DFT results

When GeSi5N8 (Pm) (biaxial ε∥ = +0.8%, (010) plane) is calculated with GFN1-xTB (tight binding), the conduction-band effective mass is 0.90 m_0.
When TiGe3O8 (Immm) is calculated with vdW-DF-cx (remark: doubtful), the conduction-band effective mass is 0.45 m_0.
We ran PBE on CdZnSSe (P3m1) and found that its conduction-band effective mass is 0.11 m_0.
When Sn2Ge3SiN8 (Cm) (+2.4% uniaxial strain along [001], other dimensions held) is calculated with PW91, the conduction-band effective mass is 0.14 m_0.
When Li2CaSiO4 (I-42m) (pressurized to 7.5 GPa) is calculated with SCAN, the conduction-band effective mass is 0.52 m_0.
When AuInO3 (C2/c) (biaxial ε∥ = -1%, (010) plane) is calculated with PBE, the conduction-band effective mass is 1.04 m_0.
When defect chalcopyrite CdGa2Se4 (I-4) is calculated with PBEsol, the conduction-band effective mass is 0.13 m_0. Experimentally, it has an electron mass of 0.14 m_e (single crystal, 13 K, analysis of measured exciton spectra).
We ran r2SCAN on Li5BiO (F-43m) and found that its conduction-band effective mass is 0.08 m_0.
When Si2GeN4 (P2_1/m) ([100] axis strained uniaxially by +2%) is calculated with LDA (remark: doubtful), the conduction-band effective mass is 0.54 m_0.
When YIn2AlO6 (R3) ([0001] axis strained uniaxially by -0.8%) is calculated with AM05, the conduction-band effective mass is 0.31 m_0.
We ran PBE on Sr2TiMnO6 (Fm-3m) (remark: doubtful) and found that its conduction-band effective mass is 0.54 m_0.
We ran WC on Mg6ZnSe7 (R-3m) and found that its conduction-band effective mass is 0.31 m_0.
When YLuO3 (Pm-3m) is calculated with PBE, the conduction-band effective mass is 0.58 m_0.
When MgTiO3 (P4mm) is calculated with LDA (remark: doubtful), the conduction-band effective mass is 0.87 m_0.
When K4ZnP2 (C222_1) (biaxial ε∥ = +4.5%, (001) plane) is calculated with PBEsol, the conduction-band effective mass is 0.24 m_0.
We ran PBEsol on Pb2TiSnO6 (Pmm2) and found that its conduction-band effective mass is 0.59 m_0.
We ran PBEsol+D3 on a sheet of Bi2Te3 and found that its conduction-band effective mass is 0.10 m_0.
When NaReO4 (I4_1/amd) is calculated with vdW-DF, the conduction-band effective mass is 3.14 m_0.
We ran optB88-vdW on ZnSiSe3 (Cm) (remark: doubtful) and found that its conduction-band effective mass is 0.36 m_0.
When Pb3HgSeTe3 (R3m) is calculated with PBEsol (remark: doubtful), the conduction-band effective mass is 0.45 m_0.
When Al2TeSe (R3m) is calculated with LDA (VWN) (remark: doubtful), the conduction-band effective mass is 0.38 m_0.
We ran LDA on NaCl-type RbBr ([001] axis strained uniaxially by -2%) and found that its conduction-band effective mass is 0.35 m_0.
We ran r2SCAN+D3(BJ) on Sn2HfS6 (P-3m1) (-3% (0001) biaxial strain, out-of-plane dimension fixed) and found that its conduction-band effective mass is 0.51 m_0.
We ran r2SCAN on Sc2TaBiO8 (I-4) (on the lattice of Sc2TaNbO8) and found that its conduction-band effective mass is 1.21 m_0.